Computed values

1. Ga5ZnLu (space group #123): DFT (PBEsol) volume 18.0 Å³/atom
2. AgPdSc (space group #194): OFR2 (remark: doubtful: it includes the strain energy of another functional's geometry) formation energy -0.56 eV/atom
3. InZr4Sc (space group #65): r2SCAN meta-GGA lowest optical phonon at the zone centre (negative if imaginary) 99.22 cm⁻¹
4. Pt6W3CrV2 (space group #12): r2SCAN meta-GGA (remark: not the ground state) density of states within about 0.4 eV of the Fermi level 0.665 states/eV per atom, spin polarisation near the Fermi level 15.92 %, largest spin moment on one atom 3.005 μB
5. SnHf2S3Se3 (space group #156), +1.5% (0001) biaxial strain: BEEF-vdW volume 26.9 Å³/atom
6. Zn3Pd2Ti (space group #99): DFT (PBEsol) (remark: without LO-TO splitting) highest zone-center phonon 249 cm-1
7. Mo3CrZrHf (space group #160): PET-OMat-S (machine-learned potential) (remark: without LO-TO splitting) highest zone-center phonon 330 cm-1
8. NiNbB4 (space group #65): HSE06 hybrid DFT computed band gap 0.00 eV
9. Te4Bi3AsSe2 (space group Cm): vdW-DF-cx volume 31.4 Å³/atom
10. AlSrSi2 (space group #164): HISS (remark: doubtful) density of states within about 0.2 eV of the Fermi level 0.120 states/eV per atom
11. TiMg2O4 (space group #164): DFT-LDA volume 11.1 Å³/atom
12. Al (space group #225), -3.6% axial strain in the [111] direction: OFR2 density of states within about 0.2 eV of the Fermi level 0.365 states/eV per atom, mean Fermi velocity 14.74 10⁵ m/s, Drude plasma energy (mean over directions) 12.23 eV, Drude plasma energy (in the basal plane) 12.45 eV, Drude plasma energy (along c) 11.79 eV, resistivity times mean free path, ρλ (mean over directions) 5.284 10⁻¹⁶ Ω m² [experimental value: unstrained Al (Fm-3m): plasma energy 12.3 eV (Drude fit to optical data), plasma energy 15 eV, product of resistivity and mean free path 7.6 10⁻¹⁶ Ω m² (single crystal, by Fuchs' model, residual resistivity against thickness); unstrained Al (fcc, Fm-3m): plasma energy 14.75 eV (optical)]
13. NiPtRu2 (space group #65), +0.8% (100) biaxial strain: DFT-LDA volume 13.0 Å³/atom
14. SnCsFBr2 (space group #11): BEEF-vdW computed smallest direct gap 2.897 eV
15. AgCuAu2Sc2 (space group #139): r2SCAN+SOC computed band gap 0.00 eV
16. MnAlSn (space group Pnma), -1.6% biaxial strain in the (001) plane: PET-OMat-S (machine-learned potential) volume 15.7 Å³/atom
17. BiPt4Sc4Sb3 (space group #215): DFT (PBEsol) bulk modulus 122 GPa
18. MoSiGe (space group P3212): rSCAN (remark: doubtful: the gap is so narrow that the bands may be crossed or inverted) computed smallest direct gap 0.535 eV
19. ordered Zr0.5Ti1.5N (space group #74), external pressure of 2 GPa: PET-OMat-S (machine-learned potential) lowest optical phonon at the zone centre (negative if imaginary) -150.2 cm⁻¹
20. ZrPt (space group Pmma), on the lattice of TiPt: r2SCAN meta-GGA mean distance to the nearest neighbour 2.747 Å, mean distance from the Zr site to its 12 nearest neighbours 2.803 Å
21. InMgCa (space group #129), external pressure of 2 GPa: DFT (PBEsol) volume 25.9 Å³/atom
22. Sn3RhLa (space group #107): r2SCAN+rVV10+SOC volume 24.7 Å³/atom
23. AlRuBa2O6 (space group #225): v2-sregTM (remark: not the ground state) magnetic moment 0.30 μB/atom
24. GaNi2Pd (space group #123): PBEsol+DMFT largest lasting moment of a d shell in the paramagnet 0.266 μB, largest instantaneous moment of a d shell 1.020 μB, mass enhancement of the quasiparticles 1.982
25. Ta2Pb (space group I4/mmm), -2.4% biaxial strain in the (110) plane: r2SCAN meta-GGA volume 19.1 Å³/atom
26. AgAuZr2 (space group #139): SCAN+rVV10 computed band gap 0.00 eV
27. NbKS2 (space group #194): DFT (PBEsol) volume 19.5 Å³/atom [experimental value: volume 19.65 Å³/atom (diffraction)]
28. ordered Mg2Ta0.5Nb0.5N3 (space group #8): DD-RSH-CAM computed smallest direct gap 4.849 eV
29. In2NiPd (space group #225): PET-OMAD-S (machine-learned potential) volume 16.1 Å³/atom
30. Ruddlesden–Popper Ti2Sr3O7 (space group #139): HSE06 hybrid DFT computed band gap 3.43 eV [experimental value: band gap 3.14 eV (powder, UV-visible diffuse reflectance)]
31. TiSn2S3Se3 (space group #156), external pressure of 1 GPa: r2SCAN+rVV10 computed band gap 0.46 eV
32. ZrAg3KSe4 (space group #215), under uniaxial strain of +1.6% in the [110] direction, other dimensions fixed: HISS lowest optical phonon at the zone centre (negative if imaginary) 39.89 cm⁻¹